DFT results

Calculations on SiN2 (Pa-3) (+2% uniaxial strain along [111]) with r2SCAN meta-GGA yield a lattice constant a of 4.466 Å, a density of 4.185 g/cm³, a mean distance to the nearest neighbour of 1.618 Å, a shortest distance from N to its first shell of neighbours of 1.475 Å, a longest distance from N to its first shell of neighbours of 1.484 Å and a mean transverse strain of -0.140 %. In experiments on unstrained SiN2 (Pa-3), a = 4.437 Å.
With r2SCAN meta-GGA, we obtain for tetragonal ZrAl (P4/mmm, no. 123) a lattice constant a of 3.038 Å, a lattice constant c of 4.164 Å, a density of 5.106 g/cm³ and a mean distance to the nearest neighbour of 2.992 Å. In the lab, ZrAl (Cmcm) shows a density of 5.022 g/cm³ (X-ray density).
Calculations on rhombohedral CaGeTe2 (R-3m, no. 166) (at 1 GPa) with r2SCAN meta-GGA yield a lattice constant a of 4.339 Å, a lattice constant c of 21.57 Å, a density of 5.212 g/cm³, a mean distance to the nearest neighbour of 3.051 Å, a shortest distance from Ca to its first shell of neighbours of 3.153 Å and a longest distance from Ca to its first shell of neighbours of 3.153 Å.
With r2SCAN meta-GGA, we obtain for rhombohedral Na2YInI6 (R3, no. 146) a lattice constant a of 8.033 Å, a lattice constant c of 22.23 Å, a density of 4.054 g/cm³, a mean distance to the nearest neighbour of 3.109 Å and a mean distance from Na to its 6 nearest neighbours of 3.237 Å.
With r2SCAN meta-GGA, we obtain for Zn2SiO4 (I-42m) (-0.5% uniaxial strain along [001]) a lattice constant a of 4.746 Å, a lattice constant c of 7.662 Å, a density of 4.289 g/cm³, a mean distance to the nearest neighbour of 1.730 Å, a shortest distance from Zn to its first shell of neighbours of 1.974 Å and a longest distance from Zn to its first shell of neighbours of 1.974 Å. In experiments on unstrained Zn2SiO4 (willemite, R-3), the density is 3.9 g/cm³.
With r2SCAN meta-GGA, we obtain for orthorhombic Si2GeSn (Fmm2, no. 42) (at 2 GPa) a lattice constant a of 4.018 Å, a lattice constant b of 9.595 Å, a lattice constant c of 10.25 Å, a density of 4.162 g/cm³, a mean distance to the nearest neighbour of 2.425 Å and a shortest distance from Sn to its first shell of neighbours of 2.567 Å.
Calculations on monoclinic Fe2Pt2Ga (C2/m, no. 12) with DFT (PBEsol) yield a lattice constant a of 8.387 Å, a lattice constant b of 3.720 Å, a lattice constant c of 5.830 Å, a density of 14.13 g/cm³, a mean distance to the nearest neighbour of 2.579 Å and a mean distance from Ga to its 12 nearest neighbours of 2.668 Å.
Calculations on rhombohedral Zr3O (R-3c, no. 167) with r2SCAN meta-GGA yield a lattice constant a of 5.657 Å, a lattice constant c of 15.58 Å, a density of 6.684 g/cm³ and a mean distance to the nearest neighbour of 2.270 Å. Experimentally, it has a = 5.63, c = 15.592 Å (diffraction).